Calculated properties

| crystal | space group | system | functional | remark | result | experiment |
|---|---|---|---|---|---|---|
| KSb | P21/c | - | HSEsol | - | enthalpy of formation -0.49 eV per atom | formation enthalpy -0.4271 eV/atom (298.15 K, National Bureau of Standards selected value) |
| rocksalt barium sulfide | - | using r2SCAN+D4 cell and atomic positions | r2SCAN | - | optical permittivity ε_opt 4.40 | electronic permittivity 4.64 (rock-salt) |
| TiMn2 | P6_3/mmc | - | HSEsol | - | enthalpy of formation 0.07 eV per atom | formation enthalpy -86.75 kJ/mol (298 K, drop calorimetry) |
| monoclinic ZrO2 | P21/c | - | r2SCAN+D3 | - | unit-cell parameter a 5.132 Å; unit-cell parameter b 5.226 Å; c 5.298 Å; β 99.24 deg | a = 5.151, b = 5.212, c = 5.317 Å (high-resolution neutron powder diffraction, on the paper's own axes) |
| CuInTe2 | I-42d | - | BEEF-vdW | - | unit-cell parameter a 6.353 Å; c 12.767 Å | a = 6.179, c = 12.36 Å |
| 2MC-Sb5O7I | - | - | PBE0 | - | unit-cell parameter a 6.930 Å; unit-cell parameter b 13.198 Å; c 13.724 Å; β 121.40 deg | - |
| mullite-type Bi2Ga4O9 | - | - | PBE+D3 | - | enthalpy of formation -1.69 eV per atom | - |
| orthoferrite TmFeO3 | - | - | PBEsol | - | enthalpy of formation -2.53 eV per atom | - |
| face-centered cubic lead | - | - | MS2 | - | shear modulus (isotropic average) 13.0 GPa; effective isotropic Young modulus Y 36.0 GPa; ν (polycrystalline) 0.380; c11 58.6 GPa; c12 45.5 GPa; c13 45.5 GPa | shear modulus 5.4 GPa (approximate), Young's modulus 16 GPa (thin rod), Poisson's ratio 0.44 (polycrystal, 295 K), C11 46.6 GPa (fcc, 298 K), C12 39 GPa (single crystal, 300 K) |
| Ba6Ge25 | P4_132 | - | revPBE | - | enthalpy of formation -0.28 eV per atom | - |
| Sc2Co | I4/mcm | - | r2SCAN0 | - | magnetic moment 0.02 μB per atom | - |
| LuAu2 | I4/mmm | - | LDA | - | atomic volume 18.7 Å³ per atom | - |
| RbFeMo2O8 | P-3m1 | - | vdW-DF3-opt2 | - | atomic volume 17.3 Å³ per atom | - |
| chalcopyrite copper aluminum ditelluride | - | - | HSE06, corrected for spin-orbit coupling | - | enthalpy of formation -0.50 eV per atom | - |
| portlandite (calcium hydroxide) | - | - | r2SCANh | - | computed minimum direct energy gap 5.80 eV | - |
| gamma'-Bi2MoO6 | - | - | LDA | - | enthalpy of formation -1.88 eV per atom | - |
| half-Heusler HfPtSn | - | - | r2SCAN+rVV10 | - | computed minimum direct energy gap 2.18 eV | - |
| antifluorite potassium selenide | - | based on the r²SCAN-rVV10 crystal structure | DD-RSH-CAM with spin-orbit coupling | - | computed electronic band gap 4.37 eV | - |
| olivine-type Mg2GeSe4 | - | - | RPBE | - | atomic volume 25.6 Å³ per atom | - |
| BaZnF4 (barium zinc fluoride) | Cmc2_1 | - | B3LYP | - | c33 80.1 GPa; c44 17.5 GPa; c66 26.6 GPa | - |
| rock-salt AgBr | Fm-3m | - | BEEF-vdW | without LO-TO splitting | highest Γ-point phonon frequency 66 cm-1 | highest zone-centre phonon 79 cm⁻¹ (290 K, far-infrared reflection) |
| GaNb4S8 | F-43m | - | PBEsol | - | atomic volume 18.8 Å³ per atom | volume 19.15 Å³/atom (50 K, diffraction) |
| rock-salt PbSe | Fm-3m | - | PBE+D3 | of the electrons alone, at long wavelengths | index of refraction 4.68; optical anisotropy Δn 0.000 | refractive index 4.65 (at 1240 nm) |
| Sc5Ge3 | P6_3/mcm | - | optB86b-vdW | - | enthalpy of formation -0.90 eV per atom | - |
| spinel-type potassium tetracyanozincate | - | - | PBE0 | - | computed minimum direct energy gap 8.72 eV | - |
| CsSbSe2 | P2_1/c | based on the r²SCAN-rVV10 crystal structure | DD-r2SCANH with spin-orbit coupling | - | computed minimum direct energy gap 2.55 eV | - |
| orthorhombic yttrium orthoferrite | Pnma | - | PBE0 | - | highest Γ-point phonon frequency including LO-TO splitting 670 cm-1 | - |
| TiRh3 | Pm-3m | - | rev-vdW-DF2 | - | longitudinal wave velocity vl 6.34 km/s; transverse sound speed cT 3.58 km/s; Debye temp. 487 K | Debye temperature 526 K (calorimetric) |
| alpha-beryllium sulfate | - | - | rVV10 | - | unit-cell parameter a 4.476 Å; c 6.973 Å | a = 4.49, c = 6.9 Å (diffraction) |
| B2 RuAl | Pm-3m | - | HSE06 | - | atomic volume 13.1 Å³ per atom | volume 13.39 Å³/atom (diffraction) |
| Bi12SiO20 | I23 | - | r2SCAN | - | energy of cohesion 4.13 eV per atom | - |
| NaAsS2 | P21/c | - | r2SCAN | - | energy of cohesion 3.17 eV per atom | - |